Simulation summary

formula, symmetry, system, functional, remark, result, observed
NbTa₂Si₃C₆, #156, -, DFT-PBE, -, average DOS within approximately ±0.4 eV of the Fermi level 0.330 states/eV per atom, -
CrPdO₂, #12, biaxially strained by -2.25% in the (010) plane, DFT-PBE, -, average DOS within approximately ±0.4 eV of the Fermi level 0.269 states/eV per atom; largest atomic spin magnetic moment 2.614 μB; mean biaxial stress (tension positive) -9.230 GPa, "CrPdO2 (R-3m): ordered moment = 2.2 μB (for Cr, at 2 K, by neutron diffraction, on a single crystal)"
W₅Ge₃, #193, at the lattice parameters of Ta₅Ge₃, DFT-PBE, -, average DOS within approximately ±0.4 eV of the Fermi level 0.791 states/eV per atom, -
VMo₂WS₈, #25, biaxially strained by -2.25% in the (100) plane, rVV10, -, average DOS within approximately ±0.4 eV of the Fermi level 0.244 states/eV per atom, -
TaHfC₂, #10, +2.4% strain applied along the [100] axis, vdW-DF, -, "average DOS within approximately ±0.4 eV of the Fermi level 0.270 states/eV per atom; E(ε) − E(0) 9.821 meV/atom; uniaxial stress (+ tensile, − compressive) 10.53 GPa", -
WLi₂O₃, #15, at the lattice parameters of Li₂CrO₃, DFT-PBEsol, -, average DOS within approximately ±0.4 eV of the Fermi level 0.247 states/eV per atom, -
Pd2CuIn, P3m1, on the lattice of Ag2CuIn, PW91, doubtful, average DOS within approximately ±0.4 eV of the Fermi level 0.749 states/eV per atom, -
Cr₃WO₈, #65, biaxially strained by -0.8% in the (001) plane, DFT-PBE, -, average DOS within approximately ±0.4 eV of the Fermi level 0.243 states/eV per atom; spin polarisation of the electronic states near the Fermi level 82.42 %; largest atomic spin magnetic moment 2.695 μB, -
Nb2S3Se, P-3m1, P-3m1 order with 5% unlike pairs, vdW-DF-C09, doubtful, average DOS within approximately ±0.4 eV of the Fermi level 0.691 states/eV per atom, -
AlNb₆SiC₄, #187, -, DFT-PBEsol, -, average DOS within approximately ±0.4 eV of the Fermi level 0.372 states/eV per atom; isotropic shear modulus μ (Hill approximation) 137.0 GPa; Young's modulus (Voigt–Reuss–Hill average) 342.7 GPa; C11 394.0 GPa; C12 143.2 GPa; C13 157.3 GPa, -
HfTi2TaSi8, Pm, -, rSCAN, -, average DOS within approximately ±0.4 eV of the Fermi level 0.348 states/eV per atom, -
Mo₂Zr₂C₃Si, #186, -0.75% strain applied along the [11̄00] axis, DFT-r2SCAN, -, "average DOS within approximately ±0.4 eV of the Fermi level 0.361 states/eV per atom; E(ε) − E(0) 0.690 meV/atom; uniaxial stress (+ tensile, − compressive) -2.340 GPa", -
CrHfN₂, #174, at the lattice parameters of HfMoN₂, DFT-PBEsol, doubtful, average DOS within approximately ±0.4 eV of the Fermi level 0.519 states/eV per atom, -
Nb₃Te₄, #176, -1% strain applied along the [11̄00] axis, WC, -, average DOS within approximately ±0.4 eV of the Fermi level 0.451 states/eV per atom, -
Bi₄NI, #156, -, LDA (VWN), -, average DOS within approximately ±0.4 eV of the Fermi level 0.361 states/eV per atom, -
Cu2PBr, P-6m2, -, DFT (LDA), -, average DOS within approximately ±0.4 eV of the Fermi level 0.365 states/eV per atom, -